Within DFT (LDA), Nb1 S1 Se1 in #187 (remark: doubtful) is found to have a near-Fermi-level density of states (DOS, window half-width ≈ 0.4 eV) of 0.697 states/eV per atom.

the cesium potassium calcium antimonide CsKCa2Sb2 in #47 was studied in PW91 (remark: doubtful: it includes the strain energy of another functional's geometry), where its enthalpy of formation equals -0.6 eV per atom.

Within MACE-MPA-0 (machine-learned potential), PbAl2TiO6 in P4/mmm is found to have a modulus of rigidity (Hill average) of 84.57 GPa, a modulus of elasticity (Hill average) of 217.4 GPa, an elastic stiffness constant C11 of 274.5 GPa, an elastic stiffness constant C12 of 144.8 GPa, an elastic stiffness constant C13 of 105.7 GPa and an elastic stiffness constant C33 of 264.5 GPa.

Within DFT-PBEsol, TaWCo in P3m1 is found to have a theoretical energy gap of 0.0 eV.

ordered WS0.5Se1.5 in #10 (+2% biaxial strain in the (001) plane, other dimensions held) was studied in DFT-PBE, where its theoretical direct band gap equals 1.269 eV.

Within DFT-PBEsol, t-hafnia (+1.5% biaxial strain in the (001) plane) is found to have a lattice parameter a of 3.605 angstrom, a unit-cell parameter c of 5.102 angstrom, a calculated density of 10.54 g/cc, a nearest-neighbor distance averaged over all atoms of 2.072 angstrom, a shortest Hf–neighbor distance in the first coordination shell of 2.072 angstrom and a longest center-to-vertex distance in the Hf coordination polyhedron of 2.072 angstrom. Measurements on unstrained HfO2 (phase not stated) find a density of 10.2 g/cm³.

Within DFT (LDA), cubic LaAlO3 in Pm-3m (-4.5% uniaxial strain along [111]) is found to have a V/N of 10 Å³/atom. Experiment gives unstrained LaAlO3 (Pm-3m) a volume of 11.11 Å³/atom (diffraction).

Within DFT-PBEsol, TiZrC2 in P4/mmm is found to have a near-Fermi-level density of states (DOS, window half-width ≈ 0.2 eV) of 0.158 states/eV per atom, an average Fermi velocity of 4.824 10⁵ m/s, a modulus of rigidity (Hill average) of 174.1 GPa, a modulus of elasticity (Hill average) of 421.5 GPa, an elastic stiffness constant C11 of 465.9 GPa and an elastic stiffness constant C12 of 150.6 GPa.

the manganese ruthenium platinum nitride Mn6RuPtN2 in #123 was studied in DFT-r2SCAN, where its total magnetic moment per atom equals 1.9 μ_B/atom.

Within DFT-PBEsol, NbCo2 in P-3m1 is found to have a total magnetic moment per atom of 0.9 μ_B/atom.

Within DFT-PBEsol, In3PAsSb in Cm (+3% uniaxial strain along [100]) is found to have a strain energy of 6.226 meV per atom and an axial stress under uniaxial loading (tensile positive) of 2.463 GPa.

STO (SrTiO3) in #160 (+2.25% biaxial strain in the (11-20) plane) was studied in DFT-PBEsol (remark: doubtful: the cells may differ in a second way, such as a distortion that only some of them made, so their differences needn't come from the stated change), where its theoretical direct band gap equals 2.824 eV. Measurements on unstrained SrTiO3 (cubic perovskite, Pm-3m) find a smallest direct gap of 3.77 eV (single crystal, 300 K, spectroscopic ellipsometry).

Within DFT-PBE, cassiterite (tin dioxide) (at 4 GPa) is found to have a V/N of 13 Å³/atom. In experiments on SnO2 (P42/mnm) at ambient pressure, the volume is 11.91 Å³/atom (diffraction).

Within WC, the Mn-Co-Sn compound MnCoSn2 in #225 (-2.4% biaxial strain in the (111) plane) (remark: not the ground state) is found to have a near-Fermi-level density of states (DOS, window half-width ≈ 0.2 eV) of 0.741 states/eV per atom, an average Fermi velocity of 2.285 10⁵ m/s, a DOS spin polarization near E_F of 50.35 % and a maximum local spin moment of 0.337 μB.

Within DFT-PBE, B2 N3 Sc1 in #8 (+1.5% biaxial strain in the (001) plane) is found to have a V/N of 9 Å³/atom.

Within DFT-r2SCAN, Ge1 Mo1 Si1 Zr1 in #47 (at 12 GPa) is found to have a longest center-to-vertex distance in the Mo coordination polyhedron of 2.996 angstrom and a volume strain ε_V of -6.858 %.

Zn2SSe in P3m1 (-2.25% uniaxial strain along [0001]) was studied in DFT-PBE, where its V/N equals 22 Å³/atom.

β-lithium sulfate (-3% uniaxial strain along [010]) was studied in SevenNet-l3i5 (machine-learned potential), where its strain energy equals 1.817 meV per atom and its axial stress under uniaxial loading (tensile positive) equals -1.559 GPa.

Within PBE+U, the lanthanum manganese tin oxide La3Mn5SnO14 in #150 is found to have an enthalpy of formation of -2.5 eV per atom.

ordered W0.75Mo0.25O3 in #25 (-3% biaxial strain in the (001) plane) was studied in PET-OMat-S (machine-learned potential), where its strain energy equals 35.85 meV per atom and its mean in-plane stress σ_∥ (positive = tensile) equals -13.08 GPa.

rock-salt tin monoselenide in #225 was studied in DFT (LDA), where its enthalpy of formation equals -0.4 eV per atom. Measurements on SnSe (Pnma) find a formation enthalpy of -88.7 kJ/mol (298.15 K).

Within PET-OMat-S (machine-learned potential), lanthanum hexaboride (LaB6) in #221 (-0.75% uniaxial strain along [001]) is found to have a V/N of 10 Å³/atom. As measured, unstrained LaB6 (Pm-3m) has a volume of 10.26 Å³/atom (diffraction).

Within MACE-MPA-0 (machine-learned potential), the Ti-Ta-Co compound TiTaCo6 in #123 is found to have an elastic stiffness constant C44 of 142.8 GPa.

the scandium gallium oxide ScGaO3 in #161 (-2% uniaxial strain along [0001]) was studied in DFT-PBEsol, where its V/N equals 11 Å³/atom.